Calculated properties

A15 Ti3Ir in Pm-3n; N12; N(E) within ~0.4 eV of EF 1.373 states/eV per atom
MgPd5Ga2 in #139, neutral magnesium antisite on the gallium site, 32 atoms per supercell; PBEsol; N(E) within ~0.4 eV of EF 0.284 states/eV per atom
beta-Nb2C in P-31m, La substituting for Nb, 1 in 18; r2SCAN; N(E) within ~0.4 eV of EF 0.537 states/eV per atom
Pd7ZnAs2Te2 in #139, neutral palladium vacancy defect (6-fold site), 24 atoms per supercell; vdW-DF-C09; N(E) within ~0.4 eV of EF 0.491 states/eV per atom
Cu3AsTe4 in #31; PBEsol; N(E) within ~0.4 eV of EF 0.438 states/eV per atom; G_Hill 19.21 GPa; polycrystalline Young's modulus (Hill) 52.10 GPa; Poisson's ratio (Voigt–Reuss–Hill average) 0.356; longitudinal sound speed in the polycrystalline material 3.706 km/s; aggregate shear-wave velocity VS 1.754 km/s
B2 CoSi; PBEsol+SOC; N(E) within ~0.4 eV of EF 0.695 states/eV per atom; highest spin magnetic moment among all atomic sites 0.501 Bohr magnetons; maximum magnitude of the site-projected orbital moment 0.013 Bohr magnetons
full-Heusler MnCo2Al, arsenic on the aluminum site, 1/8 substitution; r2SCAN; N(E) within ~0.4 eV of EF 0.580 states/eV per atom; spin polarization near EF 36.69 %; total spin moment ms of the cell 34.47 Bohr magnetons; highest spin magnetic moment among all atomic sites 3.025 Bohr magnetons
VSnPtS6 in #8, neutral sulfur vacancy defect (next to 2 Sn and 1 V), 27 atoms per supercell; HSE06+D3(BJ); N(E) within ~0.4 eV of EF 0.008 states/eV per atom; total spin moment ms of the cell 5 Bohr magnetons; highest spin magnetic moment among all atomic sites 1.819 Bohr magnetons
Cr2Ir in #227, neutral chromium vacancy defect, 24 atoms per supercell; r2SCAN; N(E) within ~0.4 eV of EF 0.778 states/eV per atom
Sc8CS4 in R-3m, neutral S vacancy (site 2 of 2), 26-atom cell; HSE06; N(E) within ~0.4 eV of EF 0.502 states/eV per atom
Sc2RhGa8 in #65, neutral gallium vacancy defect (site 2 of 3), 33 atoms per supercell; r2SCAN+D3(BJ); N(E) within ~0.4 eV of EF 0.318 states/eV per atom
Mn2CoB2 in #65, palladium on the cobalt site, 1/6 substitution; HSE06; N(E) within ~0.4 eV of EF 0.204 states/eV per atom; spin polarization near EF 27.69 %; total spin moment ms of the cell 49.06 Bohr magnetons; highest spin magnetic moment among all atomic sites 3.571 Bohr magnetons
HfTi2Ru2NiGa2Al in #38; AM05; N(E) within ~0.4 eV of EF 0.613 states/eV per atom
MgAl11N8As4 in Cm, close pair; HSE06; N(E) within ~0.4 eV of EF 0.068 states/eV per atom
Ag2Cu in P3m1; PBEsol; N(E) within ~0.4 eV of EF 0.272 states/eV per atom
ZrNbSe2Te2 in #10, chlorine on the tellurium site, 1/8 substitution; r2SCAN+D3(BJ); N(E) within ~0.4 eV of EF 0.422 states/eV per atom
ZnAl5S8 in #119, neutral aluminum vacancy defect (4-fold site), 28 atoms per supercell; r2SCAN; N(E) within ~0.4 eV of EF 0.211 states/eV per atom
MnO2 in #58; BEEF-vdW; N(E) within ~0.4 eV of EF 0.207 states/eV per atom; highest spin magnetic moment among all atomic sites 2.510 Bohr magnetons; vs experiment: MnO2 (rutile, P42/mnm): ordered moment = 2.34 μB (for Mn, neutron scattering)
Pt2NiCuAl2 in #160, neutral aluminum vacancy defect (site 1 of 2), 24 atoms per supercell; r2SCAN; N(E) within ~0.4 eV of EF 0.572 states/eV per atom
Au4Ag2Sn3 in #12; LDA; N(E) within ~0.4 eV of EF 0.321 states/eV per atom
Fe2Pd5 in P-1; HISS; N(E) within ~0.4 eV of EF 0.252 states/eV per atom; spin polarization near EF -26.22 %; highest spin magnetic moment among all atomic sites 3.626 Bohr magnetons
SrPt3Al2 in P6/mmm, Si substituting for Al, 16.7% Si; MS-PBEl; N(E) within ~0.4 eV of EF 0.293 states/eV per atom
Sc2NiIn8 in P4/mmm, neutral B interstitial, 33-atom cell; PBEsol; N(E) within ~0.4 eV of EF 0.409 states/eV per atom
In3Se in #166, sulfur on the selenium site, 1/7 substitution; PBEsol+D3(BJ); N(E) within ~0.4 eV of EF 0.397 states/eV per atom
Ca2AgIn8 in #123, zinc on the indium site (site 2 of 3), 1/32 substitution; PBEsol; N(E) within ~0.4 eV of EF 0.430 states/eV per atom
Fe7CoB4 in #38, neutral cobalt antisite on the iron site (site 5 of 5), 36 atoms per supercell; HSE06; N(E) within ~0.4 eV of EF 0.306 states/eV per atom; spin polarization near EF -22.14 %; total spin moment ms of the cell 58.58 Bohr magnetons; highest spin magnetic moment among all atomic sites 3.034 Bohr magnetons
IrCo2Ga in #216, manganese on the cobalt site (next to 4 Co and 4 Ir), with 25% manganese; LDA; N(E) within ~0.4 eV of EF 0.910 states/eV per atom; spin polarization near EF -17.11 %; total spin moment ms of the cell 7.526 Bohr magnetons; highest spin magnetic moment among all atomic sites 2.894 Bohr magnetons
ScIBr in #11, sulfur on the bromine site, 1/8 substitution; rVV10; N(E) within ~0.4 eV of EF 0.758 states/eV per atom
6H-BaRuO3 in P63/mmc, Cl substituting for O (site 1 of 2), 1 in 18; OFR2; N(E) within ~0.4 eV of EF 0.694 states/eV per atom
CaZr5N6 in C2/m; HISS; N(E) within ~0.4 eV of EF 0.219 states/eV per atom
LaCuO3 in R-3c, Ga substituting for Cu, 1 in 8; HSE06 (remark: doubtful: the cells may differ in a second way, such as a distortion that only some of them made, so their differences needn't come from the stated change); N(E) within ~0.4 eV of EF 0.117 states/eV per atom
Zr5Ge3N in #193; LDA; N(E) within ~0.4 eV of EF 0.469 states/eV per atom